DFT results

ordered InP<sub>0.4</sub>As<sub>0.6</sub> (R3m, No. 160) by PET-OMAD-S (machine-learned potential) => elastic modulus C<sub>44</sub> 23.06 GPa, ν<sub>VRH</sub> 0.295, H<sub>V</sub> (empirical estimate) 4.082 GPa, longitudinal sound speed in the polycrystalline material 4.199 km/s, polycrystalline shear wave velocity 2.263 km/s, Debye temperature (elastic) 250.5 K
Ti<sub>6</sub>GaPb (P-6m2, No. 187) by DFT (PBE) => elastic modulus C<sub>44</sub> 34.09 GPa
hafnium diselenide (HfSe<sub>2</sub>) (I-42d, No. 122) by PET-OMat-S (machine-learned potential) => elastic modulus C<sub>44</sub> 6.23 GPa, ν<sub>VRH</sub> 0.209, longitudinal sound speed in the polycrystalline material 1.647 km/s, polycrystalline shear wave velocity 0.998 km/s, Debye temperature (elastic) 100.1 K
Mg2NbGeO6 (R3) by MACE-MPA-0 (machine-learned potential) => elastic modulus C<sub>44</sub> 64.65 GPa, ν<sub>VRH</sub> 0.288, longitudinal sound speed in the polycrystalline material 6.849 km/s, polycrystalline shear wave velocity 3.737 km/s, Debye temperature (elastic) 560.8 K
fcc elemental silver by DFT (PBEsol) => elastic modulus C<sub>44</sub> 53.32 GPa, ν<sub>VRH</sub> 0.367, longitudinal sound speed in the polycrystalline material 3.922 km/s, polycrystalline shear wave velocity 1.800 km/s, Debye temperature (elastic) 236.6 K [measured: C44 = 46 GPa (fcc, single crystal), Poisson's ratio = 0.37 (fcc), longitudinal speed of sound = 3650 m/s, or 3.65 km/s (298 K), transverse speed of sound = 1690 m/s (fcc), Debye temperature = 215 K (fcc)]
ScAl<sub>2</sub>InO<sub>6</sub> (R3, No. 146) by MACE-MPA-0 (machine-learned potential) => elastic modulus C<sub>44</sub> 92.41 GPa, ν<sub>VRH</sub> 0.261, longitudinal sound speed in the polycrystalline material 7.734 km/s, polycrystalline shear wave velocity 4.401 km/s, Debye temperature (elastic) 669.4 K
La2RuAlO6 (P4/mmm) by PET-OMat-S (machine-learned potential) => elastic modulus C<sub>44</sub> 30.16 GPa
Cd<sub>2</sub>PCl (R3m, No. 160) by PBE+D3(BJ) => elastic modulus C<sub>44</sub> 4.89 GPa, ν<sub>VRH</sub> 0.391, longitudinal sound speed in the polycrystalline material 3.166 km/s, polycrystalline shear wave velocity 1.341 km/s, Debye temperature (elastic) 149.4 K
yttrium tantalate (YTaO<sub>4</sub>) (I4<sub>1</sub>md, No. 109) by SevenNet-0 (machine-learned potential) => elastic modulus C<sub>44</sub> 67.55 GPa, ν<sub>VRH</sub> 0.340, longitudinal sound speed in the polycrystalline material 6.086 km/s, polycrystalline shear wave velocity 3.000 km/s, Debye temperature (elastic) 420.4 K
Na<sub>2</sub>PbSn (P6<sub>3</sub>/mmc, No. 194) by PET-OMat-S (machine-learned potential) => elastic modulus C<sub>44</sub> 5.38 GPa, ν<sub>VRH</sub> 0.420
GaAl2Bi3 (P3m1) by PET-MAD-S 1.6 (machine-learned potential) => elastic modulus C<sub>44</sub> 20.35 GPa
HgAs<sub>2</sub>O<sub>6</sub> (P-31m, No. 162) by MACE-MPA-0 (machine-learned potential) => elastic modulus C<sub>44</sub> 16.96 GPa, ν<sub>VRH</sub> 0.364, longitudinal sound speed in the polycrystalline material 5.183 km/s, polycrystalline shear wave velocity 2.399 km/s, Debye temperature (elastic) 350.3 K
VFePd<sub>3</sub>Ni<sub>3</sub> (P-4m2, No. 115) by SevenNet-l3i5 (machine-learned potential) => elastic modulus C<sub>44</sub> 79.07 GPa, ν<sub>VRH</sub> 0.329, longitudinal sound speed in the polycrystalline material 4.978 km/s, polycrystalline shear wave velocity 2.511 km/s, Debye temperature (elastic) 357.7 K
NaCl-type yttrium monosulfide by DFT (LDA) => elastic modulus C<sub>44</sub> 25.27 GPa [measured: C44 = 30 GPa]
Ru (Fm-3m) by r²SCAN+rVV10 => elastic modulus C<sub>44</sub> 274.1 GPa, ν<sub>VRH</sub> 0.250, longitudinal sound speed in the polycrystalline material 7.055 km/s, polycrystalline shear wave velocity 4.074 km/s, Debye temperature (elastic) 565.2 K [measured: Ru (hcp, P63/mmc): Poisson's ratio = 0.25, longitudinal speed of sound = 6534 m/s, transverse speed of sound = 3740 m/s; Ru (hexagonal, P63/mmc): Debye temperature = 600 K (approximate)]
Zn<sub>7</sub>S<sub>5</sub>Se<sub>2</sub> (R3m, No. 160) by Stillinger-Weber (force field) => elastic modulus C<sub>44</sub> 25.46 GPa
PdInSn2 (P-3m1) by PET-OMat-S (machine-learned potential) => elastic modulus C<sub>44</sub> 16.08 GPa, ν<sub>VRH</sub> 0.392, longitudinal sound speed in the polycrystalline material 3.027 km/s, polycrystalline shear wave velocity 1.276 km/s, Debye temperature (elastic) 147.1 K
nickel(II) selenide (NiSe) (Fm-3m, No. 225), at a pressure of 3 GPa by DFT (PBEsol) => elastic modulus C<sub>44</sub> 16.76 GPa, ν<sub>VRH</sub> 0.377, longitudinal sound speed in the polycrystalline material 5.016 km/s, polycrystalline shear wave velocity 2.230 km/s, Debye temperature (elastic) 307.8 K
antimony(III) telluride (Sb<sub>2</sub>Te<sub>3</sub>) (R-3m, No. 166) by PET-MAD-S 1.6+D3(BJ) (machine-learned potential) => elastic modulus C<sub>44</sub> 21.25 GPa, ν<sub>VRH</sub> 0.245
Li2Cr3SO8 (R-3m) by PET-OMat-S (machine-learned potential) => elastic modulus C<sub>44</sub> 72.04 GPa, ν<sub>VRH</sub> 0.266, longitudinal sound speed in the polycrystalline material 7.450 km/s, polycrystalline shear wave velocity 4.204 km/s, Debye temperature (elastic) 638.2 K
Ga<sub>2</sub>CO (P3m1, No. 156) by SevenNet-l3i5 (machine-learned potential) => elastic modulus C<sub>44</sub> 50.98 GPa, ν<sub>VRH</sub> 0.323, longitudinal sound speed in the polycrystalline material 6.148 km/s, polycrystalline shear wave velocity 3.141 km/s, Debye temperature (elastic) 447.6 K
Mg<sub>5</sub>HgS<sub>6</sub> (P3m1, No. 156) by PET-OMat-S (machine-learned potential) => elastic modulus C<sub>44</sub> 17.64 GPa, ν<sub>VRH</sub> 0.347, longitudinal sound speed in the polycrystalline material 5.099 km/s, polycrystalline shear wave velocity 2.470 km/s, Debye temperature (elastic) 287.7 K
B<sub>2</sub>NP (R3m, No. 160) by PET-OMat-S (machine-learned potential) => elastic modulus C<sub>44</sub> 184.2 GPa
NbHfSr₂O₆ (P4/mmm) by SevenNet-l3i5 (machine-learned potential) => elastic modulus C<sub>44</sub> 51.36 GPa